DFT results

At the r2SCAN meta-GGA level, CdSc₂S₄ in Cmcm shows a cell volume per atom of 20.3 Å³ per atom. According to r2SCAN+U, Fe₃WO₆ in R-3 has a cell volume per atom of 11.4 Å³ per atom. At the r2SCAN meta-GGA level, Lu₂V₃Ge₄ in Pnma shows a cell volume per atom of 16.9 Å³ per atom. According to optB86b-vdW, Be₂PdI₆ in C2/m has a cell volume per atom of 34.0 Å³ per atom. At the r2SCAN meta-GGA level, Fe₂WO₆ in R3m shows a cell volume per atom of 13.6 Å³ per atom. When Fe2WO6 (Pbcn) is measured, the volume is 10.59 Å³/atom (diffraction). According to r2SCAN meta-GGA, HoGaAl in C2/m (non-spin-polarized) has a cell volume per atom of 20.1 Å³ per atom. At the r2SCAN meta-GGA level, ScHf₃N₅ in Cm (non-spin-polarized) shows a cell volume per atom of 12.8 Å³ per atom. According to r2SCAN+rVV10, BiSbS in P3m1 has a cell volume per atom of 29.0 Å³ per atom. At the r2SCAN+U level, Ni₃Fe₆TeO₁₅ in R3c shows a cell volume per atom of 10.3 Å³ per atom. According to HSE06 hybrid DFT, Sr₃Sc₂O₆ in Cmce has a cell volume per atom of 15.0 Å³ per atom. According to r2SCAN+rVV10, CdTe2 in Pa-3 has a cell volume per atom of 30.8 Å³ per atom. At the r2SCAN+rVV10 level, NbCuAu₃As₃ in Cm shows a cell volume per atom of 17.7 Å³ per atom. According to r2SCAN meta-GGA, Ba₃Ru₂O₇ in I4/mmm has a cell volume per atom of 14.4 Å³ per atom. At the r2SCAN meta-GGA level, TiRuO₄ in P-42₁m shows a cell volume per atom of 10.5 Å³ per atom. According to r2SCAN+U, Mg₁₀Mn₂V₃O₁₅ in Cm has a cell volume per atom of 9.7 Å³ per atom. At the r2SCAN+rVV10 level, Si3ON3Cl in P21/c (no spin) shows a cell volume per atom of 14.9 Å³ per atom. According to DFT (PBEsol), Al₂Ge₂O₇ in P1 has a cell volume per atom of 9.9 Å³ per atom. Experimentally, Al2Ge2O7 (C2/c) has a volume of 11.39 Å³/atom (diffraction). According to r2SCAN meta-GGA, Sc₄NiZn in F-43m has a cell volume per atom of 19.6 Å³ per atom. According to r2SCAN+rVV10, Sc₃InSe₄ in C2/m has a cell volume per atom of 23.2 Å³ per atom. At the r2SCAN+rVV10 level, AlMoO₃(PO₄) in P2₁ shows a cell volume per atom of 13.8 Å³ per atom. At the r2SCAN meta-GGA level, YZrIrO₆ in Pca2₁ shows a cell volume per atom of 12.0 Å³ per atom. At the revTPSS level, iron monoaluminide (FeAl) in Imma shows a cell volume per atom of 12.3 Å³ per atom. Measurements on FeAl (Pm-3m) find a volume of 12.32 Å³/atom (diffraction). At the r2SCAN+rVV10 level, ScS₂ in P2/c shows a cell volume per atom of 21.8 Å³ per atom. According to r2SCAN+rVV10, ScIn₅S₄ in P3m1 has a cell volume per atom of 25.0 Å³ per atom. At the r2SCAN+rVV10 level, Fe2ScSbS5 in C2/m shows a cell volume per atom of 21.7 Å³ per atom. According to r2SCAN meta-GGA, bismuth oxide (Bi₂O₃) in P4₂/m has a cell volume per atom of 17.8 Å³ per atom. When Bi2O3 (P-421c) is measured, the volume is 16.91 Å³/atom (diffraction). According to r2SCAN meta-GGA, barium carbonate (BaCO₃) in Cmcm has a cell volume per atom of 14.2 Å³ per atom. When BaCO3 (Pnma) is measured, the volume is 15.22 Å³/atom (diffraction). At the r2SCAN+rVV10 level, LaNbSe₄ in P2/c shows a cell volume per atom of 23.7 Å³ per atom. According to r2SCAN+U, Li₁₀Fe₆V(PO₄)₈ in P1 has a cell volume per atom of 10.3 Å³ per atom. According to r2SCAN meta-GGA, K₃LiGe₄ in Pnma has a cell volume per atom of 29.2 Å³ per atom. At the r2SCAN+rVV10 level, InSnSiN₃ in Pca2₁ shows a cell volume per atom of 14.7 Å³ per atom. At the r2SCAN meta-GGA level, Ca3AsN in Pnma shows a cell volume per atom of 21.3 Å³ per atom. Experimentally, it has a volume of 21.59 Å³/atom (diffraction).